* Hf₃Al₃C₅ [P6₃/mmc], at 4 GPa: DFT-PBE average volume per atom 12 Å³/atom
* ZrTiO4 [P21]: DFT-r2SCAN average volume per atom 11 Å³/atom
* D024 HfPd₃ [P6₃/mmc]: DFT-PBEsol formation enthalpy -0.9 eV/atom [measured: formation enthalpy -354 kJ/mol, or -0.9172 eV/atom (powder, direct synthesis calorimetry)]
* HfWN2 [P-6m2]: DFT-PBE θD from elastic constants 536.8 K
* CuZn₅O₆ [Cm]: PBEsol+U maximum site-projected spin moment 0.553 Bohr magnetons
* Hf₃TaFe₈ [P3m1]: DFT-PBEsol (remark: doubtful: it includes the strain energy of another functional's geometry) formation enthalpy -0.3 eV/atom
* VNbC2 [P4/mmm]: PET-OMat-S (machine-learned potential) average volume per atom 10 Å³/atom
* HfSTe, two-dimensional structure, -0.5% biaxial strain in its plane: MACE-MPA-0 (machine-learned potential) (remark: without LO-TO splitting) top zone-centre optical mode 268 cm-1
* CsInO₂ [P6₃/mmc], at 16 GPa: GW (G0W0 from PBE) theoretical Eg (direct) 4.130 eV
* NbS₂, two-dimensional structure: DFT-PBEsol formation enthalpy -1.1 eV/atom
* Co₄GeSi₃ [Pmc2₁]: SevenNet-0 (machine-learned potential) lowest Γ-point phonon frequency excluding acoustic modes (imaginary reported as negative) 74.66 cm-1
* Ge₈S₃Se₄Te [Pm]: rev-vdW-DF2 formation enthalpy -0.3 eV/atom
* Cr₂I₂ClBr₃, two-dimensional structure, +1% biaxial strain in its plane: DFT-HSE06 (remark: doubtful) electron affinity 4.7 eV
* PtTe₂, two-dimensional structure: DFT-PBE theoretical band gap 0.7 eV
* Ga2Al2NP3 [Pm]: PBEsol+D3 (remark: doubtful: it includes the strain energy of another functional's geometry) formation enthalpy -0.5 eV/atom
* AgAl₅Se₈ [F4̄3m]: MACE-MPA-0+D3(BJ) (machine-learned potential) formation enthalpy -0.8 eV/atom
* ScLaBiAlO₆ [R3]: DFT-r2SCAN electron effective mass 0.48 m₀
* NaAuCl₂ [Amm2]: DFT-PBEsol length of lattice vector a 3.851 Å, unit cell dimension b 3.623 Å, unit-cell edge length c 12.30 Å, volumetric mass density 5.628 g/cm³, mean nearest-neighbour (NN) spacing 2.646 Å, minimum distance from Na to its nearest neighbors 2.732 Å
* CdZnSSe [P3m1], at 1 GPa: DFT-PBE relative change in volume ΔV/V0 -1.768 %
* TiSi₃O₈ [R3m], +2.25% shear strain between [0001] and [1-100]: DFT (LDA) elastic strain energy 0.829 meV per atom, shear stress 0.638 GPa
* BiNbTe₄ [P2₁/m]: r2SCAN+D3(BJ) length of lattice vector a 6.783 Å, unit cell dimension b 3.732 Å, unit-cell edge length c 14.24 Å, volumetric mass density 7.483 g/cm³, mean nearest-neighbour (NN) spacing 2.860 Å, lattice parameter β (conventional cell) 90.69 °
* rock-salt TiN [Fm-3m]: DFT (LDA) average volume per atom 9 Å³/atom [measured: volume 9.49 Å³/atom (diffraction)]
* SnSi₃O₈ [P3m1]: DFT-PBE theoretical Eg (direct) 3.231 eV
* Ge₃Si₃N₈ [C2], +1.6% biaxial strain in the (001) plane, other dimensions held: DFT-PBEsol electron effective mass 0.33 m₀
* Cs2CdHgH6 [Fm-3m]: DFT-PBE formation enthalpy 0.1 eV/atom
* Mo4SSe5Te2 [Pm], -0.75% uniaxial strain along [010]: PBE+D3(BJ) harmonic mean of the directional hole effective masses 1.206 m₀, elastic strain energy 0.677 meV per atom, uniaxial stress σ (positive in tension) -1.288 GPa
* ZrC [F4̄3m], on the lattice of SnC: WC Voigt–Reuss–Hill shear modulus 37.31 GPa, Young's modulus E in the Hill approximation 103.5 GPa, elastic stiffness c11 181.8 GPa, elastic stiffness c12 138.2 GPa, elastic stiffness c44 53.47 GPa [measured: unstrained ZrC (Fm-3m): shear modulus 166 GPa (isotropic average), Young's modulus 400 GPa (ceramic, typical value)]
* Li₂MgZrO₄ [I4̄m2], +0.8% uniaxial strain along [001]: DFT-PBEsol lowest Γ-point phonon frequency excluding acoustic modes (imaginary reported as negative) -83.36 cm-1, average ε∞ 4.029, zero-frequency electronic refractive index (directional average) 2.007, double refraction (ne − no) 0.032
* MgNd2Cu2 [P4/mbm], -0.8% biaxial strain in the (001) plane: MACE-MPA-0 (machine-learned potential) average volume per atom 23 Å³/atom [measured: unstrained MgNd2Cu2 (P4/mbm): volume 23.26 Å³/atom (diffraction)]
* Ba₃HfTi₂O₉ [Cmm2]: DFT-PBE (remark: doubtful: it includes the strain energy of another functional's geometry) formation enthalpy -3.1 eV/atom
* WNi₂Al [Fm3̄m]: DFT-r2SCAN electronic DOS in a window of about ±0.2 eV centered on the Fermi energy 0.587 states/eV per atom, mean carrier speed at the Fermi energy 4.265 10⁵ m/s, Voigt–Reuss–Hill shear modulus 58.41 GPa, Young's modulus E in the Hill approximation 161.6 GPa, elastic stiffness c11 256.1 GPa, elastic stiffness c12 218.0 GPa
* ZnO [P42/mnm], +1% biaxial strain in the (001) plane: DFT-r2SCAN (remark: without LO-TO splitting) top zone-centre optical mode 590 cm-1 [measured: ZnO (P63mc): highest zone-centre phonon 552 cm⁻¹ (the silent B1 mode, at 10 K, by inelastic neutron scattering, on a single crystal)]